{"compound": "rock-salt ZrN", "space_group": "Fm-3m", "system": "-1.6% biaxial strain in the (111) plane", "method": "MACE-MPA-0 (machine-learned potential)", "mean atomic volume [A^3/atom]": 12, "lab value": "unstrained ZrN (Fm-3m): volume = 11.99 Å³/atom (diffraction)"}
{"compound": "La2 S1 Sb1", "space_group": "No. 12", "method": "MACE-MPA-0 (machine-learned potential)", "mean atomic volume [A^3/atom]": 31}
{"compound": "copper gallium iodide CuGaI4", "space_group": "No. 82", "system": "external pressure of 0.5 GPa", "method": "HSE06", "mean atomic volume [A^3/atom]": 38, "lab value": "CuGaI4 (I-4) at ambient pressure: volume = 35.91 Å³/atom (diffraction)"}
{"compound": "Mg-Au-Ag compound Mg2AuAg", "space_group": "No. 225", "system": "Fm-3m starting geometry", "method": "PBEsol", "mean atomic volume [A^3/atom]": 17}
{"compound": "CdSiSb2", "space_group": "I-42d", "method": "TPSS", "mean atomic volume [A^3/atom]": 31}
{"compound": "Ta-Ni-Sn compound TaNi6Sn", "space_group": "No. 123", "system": "(110) plane strained biaxially by -1%", "method": "r²SCAN", "mean atomic volume [A^3/atom]": 12}
{"compound": "ordered Mg0.75Cd0.25O", "space_group": "No. 166", "method": "rSCAN", "mean atomic volume [A^3/atom]": 10}
{"compound": "TaW2N3", "space_group": "Cm", "method": "r²SCAN+D3(BJ)", "mean atomic volume [A^3/atom]": 10}